HSE06 gives BaSrTiSnO6 in #99 a calculated smallest direct gap of 3.622 eV. PBE0 gives GeSi5 in #12 (-0.5% uniaxial strain along [001]) a calculated smallest direct gap of 2.083 eV. HSE06@PBE predicts that SrHgPBr in #25 has a calculated smallest direct gap of 1.533 eV. PW91 predicts that cubic CeO2 (+3% uniaxial strain along [111]) has a calculated smallest direct gap of 2.094 eV. Measurements on unstrained CeO2 (fluorite, Fm-3m) find a smallest direct gap of 3.37 eV (powder, diffuse reflectance). PBE gives ordered Sn0.1Si0.4Ge0.5 in #44 a calculated smallest direct gap of 0.168 eV. HSE06 gives a sheet of Ta2NiS5 a calculated smallest direct gap of 0.275 eV. mBJ predicts that beta-cristobalite SiO2 in #227 has a calculated smallest direct gap of 8.883 eV. Experimentally, SiO2 (P42/mnm) has an optical gap of 8.75 eV (single crystal, 290 K, optical absorption threshold). HSEsol predicts that In5Al2PAs6 in #44 (-1.5% biaxial strain in the (001) plane) has a calculated smallest direct gap of 1.039 eV. r²SCAN gives SrCaCd4Sb4 in #12 a calculated smallest direct gap of 0.483 eV. HSE03 predicts that a sheet of Sb2Te3 has a calculated smallest direct gap of 1.069 eV. HSE06@PBE gives ZrHf2N4 in #6 a calculated smallest direct gap of 3.641 eV. PBE+D3(BJ) predicts that In4TeSe2S in #156 has a calculated smallest direct gap of 0.181 eV.